Calculated properties

Formula; Symmetry; Functional; Volume per atom [Å³/atom]; expt.
Ta2WSn; No. 40; MACE-MPA-0 (machine-learned potential); 17.9; -
LuTlPo2; No. 166; DFT-r2SCAN; 36.1; -
Ir2Sb2SeS; P21; DFT-HSE06; 19.1; -
TiTe2; P63mc; r2SCAN+D3(BJ)-ATM+SOC; 27.8; TiTe2 (P-3m1): volume 26.76 Å³/atom (diffraction)